Calculated properties

When Mn₁₂Y₂P₇ (space group P6̄, no. 174) is calculated with DFT (r2SCAN), the formation energy is -0.8 eV/atom.
We ran r2SCAN+rVV10 on Sn₇Ba₆S₂₀ (space group C2/c, no. 15) and found that its computed lowest direct energy gap with spin–orbit effects is 1.94 eV.
When Rb3V3O8 (space group P-3m1) is calculated with r2SCAN+U, the single-crystal elastic constant C11 is 144 GPa, the single-crystal elastic constant C12 is 60.3 GPa, the single-crystal elastic constant C13 is 25.1 GPa, the single-crystal elastic constant C33 is 78.6 GPa, the single-crystal elastic constant C44 is 17.1 GPa and the single-crystal elastic constant C14 is -5.1 GPa.
Experiment gives V2CoO6 (C2/m) an ordered moment of 4.77 μB (for Co, including a large orbital part, at 4 K, by neutron diffraction, on a powder). When V₂CoO₆ (space group P2₁/c, no. 14) is calculated with r2SCAN+U, the maximum spin moment within an atomic sphere is 2.56 Bohr magnetons and the energy of the most stable non-altermagnetic spin configuration with respect to the most stable altermagnetic one is -3.6 meV per magnetic atom.
When Pt₂PdLa₃ (space group R3̄c, no. 167) is calculated with DFT (r2SCAN), the 5d orbital population per Pt atom (occupied states) is 8.9 and the DOS-weighted average of E − EF over occupied Pt 5d states is -3.75 eV.
When Pd₄Si (space group P4/nbm, no. 125) is calculated with DFT (r2SCAN), the principal component of the electric field gradient at the palladium site is -5.34 ×10²¹ V/m², the electric field gradient asymmetry η at the palladium nucleus is 0.64, the magnitude of e²qQ/h at the Pd site is 85.2 MHz, the highest NQR transition frequency for Pd is 23.9 MHz, the principal component of the electric field gradient at the silicon site is 0.96 ×10²¹ V/m² and the electric field gradient asymmetry η at the silicon nucleus is 0.00.
We ran DFT (r2SCAN) on Y5Zn4In (space group P4/mmm) and found that its free-carrier plasma frequency is 3.44 eV, its root mean square (RMS) electron velocity on the Fermi surface is 3.51 ×10⁵ m/s, its product of electrical resistivity ρ and carrier mean free path λ is 17.3 ×10⁻¹⁶ Ω m², its ωp,min is 2.58 eV, its ωp,max is 3.80 eV and its product of bulk resistivity and mean free path (ρ0λ) along the optimal axis is 14.6 ×10⁻¹⁶ Ω m².
We ran DFT (r2SCAN) on Rh₆Nb₅Mg (space group P2/m, no. 10) and found that its free-carrier plasma frequency is 3.37 eV, its root mean square (RMS) electron velocity on the Fermi surface is 3.18 ×10⁵ m/s, its product of electrical resistivity ρ and carrier mean free path λ is 15.2 ×10⁻¹⁶ Ω m², its ωp,min is 2.54 eV, its ωp,max is 3.74 eV and its product of bulk resistivity and mean free path (ρ0λ) along the optimal axis is 12.4 ×10⁻¹⁶ Ω m².